DFT results

When orthorhombic BaSrHfTiO$_6$ [Pmm2, #25] is calculated with GGA-PBE (remark: doubtful), the hole effective mass m$_h$* harmonically averaged over directions is 1.290 m_0.
We ran PET-OMAD-S (machine-learned potential) on monoclinic W$_5$Mo$_2$C$_7$ [Cm, #8] (+3.6% uniaxial deformation along [001]) and found that its E$_{strained}$ − E$_{unstrained}$ is 22.95 meV atom⁻¹ and its longitudinal stress in uniaxial tension (+) or compression (−) is 19.55 GPa.
We ran GGA-PBEsol on orthorhombic Ag$_4$Cu$_3$In$_3$ [Amm2, #38] and found that its cell volume per atom is 17.1 Å^3/atom.
When orthorhombic Si$_3$Ge$_5$ [Pmm2, #25] ((100) biaxial strain, ε = -1.5%) is calculated with GGA-PBEsol, the cell volume per atom is 21.3 Å^3/atom.
We ran r2SCAN+rVV10 on a sheet of CrBr3 (+1.5% biaxial strain in its plane) (remark: doubtful) and found that its EA is 5.00 eV.
We ran GGA-PBEsol on orthorhombic TiVO$_4$ [Pmn2$_1$, #31] ((001) biaxial strain, ε = +1.5%) and found that its lattice constant a is 2.917 Å, its lattice constant b is 9.308 Å, its lattice parameter c is 4.483 Å, its density is 4.442 g cm⁻³, its average distance from each atom to its closest neighbor is 1.904 Å and its shortest Ti–neighbor distance in the first coordination shell is 1.924 Å.
We ran SCAN on tetragonal GePb$_3$ [P-4m2, #115] (remark: doubtful) and found that its avg. Fermi velocity v$_F$ is 5.901 10⁵ m/s.
When tetragonal barium iron niobate [P4/mmm, #123] ((001) biaxial strain, ε = -3%) is calculated with GGA-PBEsol (remark: not the ground state), the DOS within ~0.2 eV of E$_F$ is 0.214 states/eV per atom, the spin polarization around the Fermi energy is -48.20 %, the largest atomic spin magnetic moment is 3.126 Bohr magnetons, the E$_{strained}$ − E$_{unstrained}$ is 24.70 meV atom⁻¹ and the mean in-plane normal stress in the tension-positive convention is -10.60 GPa.
When tetragonal Cd$_2$SSe [P-4m2, #115] (ε$_{biax}$ = +3% in the (001) plane, all other strains zero) is calculated with GGA-PBEsol, the frequency of the lowest Γ-point optical mode (negative values denote imaginary frequencies) is 49.76 1/cm.
We ran DFT-LDA on zincblende zinc oxide and found that its cell volume per atom is 11.4 Å^3/atom. When ZnO (P63mc) is measured, the volume is 11.90 Å³/atom (298 K, diffraction).
When tetragonal W$_3$MoO$_{12}$ [P4, #75] is calculated with HSE06@PBE, the calculated band gap is 2.05 eV.
When cubic niobium-tin [Pm-3m, #221] ((111) biaxial strain, ε = -1.5%) is calculated with r²SCAN, the lattice constant a is 4.188 Å, the density is 8.989 g cm⁻³, the average distance from each atom to its closest neighbor is 2.933 Å, the shortest Nb–neighbor distance in the first coordination shell is 2.933 Å, the longest Nb–neighbour distance in the first coordination sphere is 2.989 Å and the out-of-plane strain normal to (111) is 1.285 %. In experiments on unstrained Nb3Sn (Cr3Si type, Pm-3n), the density is 8.92 g/cm³ (from X-ray cell, X-ray density).
When Ca2CdH6 [I4/mmm] is calculated with AM05, the DOS within ~0.2 eV of E$_F$ is 0.019 states/eV per atom.
We ran SevenNet-0 (machine-learned potential) on tetragonal Ti$_4$CN$_2$ [I4/mmm, #139] and found that its frequency of the lowest Γ-point optical mode (negative values denote imaginary frequencies) is 203.3 1/cm.
When Al4P2AsSb [Pmm2] is calculated with GGA-PBE (remark: doubtful), the hole effective mass m$_h$* harmonically averaged over directions is 0.368 m_0.
We ran GGA-PBE on matlockite-type BaFCl [P4/nmm] (remark: without LO-TO splitting) and found that its highest-frequency Γ mode without LO–TO splitting is 269 1/cm.
We ran HSE06@PBE on orthorhombic K$_2$ZnO$_2$ [Immm, #71] and found that its calculated E$_g$^dir is 1.995 eV.
We ran rev-vdW-DF2 on TaMoSe2Te2 [P-6m2] (+3.6% biaxial strain in the (0001) plane) and found that its cell volume per atom is 24.7 Å^3/atom.
We ran LDA (VWN) on trigonal Ga$_3$As$_2$Sb [P3m1, #156] (+6.75% shear, axes [11-20] and [1-100]) and found that its calculated band gap is 0.00 eV.
We ran GGA-PBEsol on Ag3Al5 [P4/mmm] (+2% biaxial strain in the (001) plane) and found that its cell volume per atom is 16.8 Å^3/atom.
We ran GGA-PBE on monoclinic ZrSi$_2$N$_4$ [Pm, #6] and found that its mean distance d$_{avg}$ of the 4 nearest atoms from the Zr site is 2.028 Å.
When tetragonal titanium disulfide [I-42d, #122] (pressure: 1.5 GPa) is calculated with GGA-PBEsol, the volumetric strain is -7.717 %.
When rhombohedral copper antimony ditelluride [R-3m, #166] is calculated with GGA-PBEsol, the density is 7.438 g cm⁻³, the average distance from each atom to its closest neighbor is 2.841 Å, the lattice constant a is 4.104 Å, the lattice parameter c is 20.23 Å and the mean distance d$_{avg}$ of the 6 nearest atoms from the Cu site is 2.767 Å.
We ran GGA-PBEsol on TiNbAl6 [C2/m] and found that its DOS within ~0.2 eV of E$_F$ is 0.323 states/eV per atom.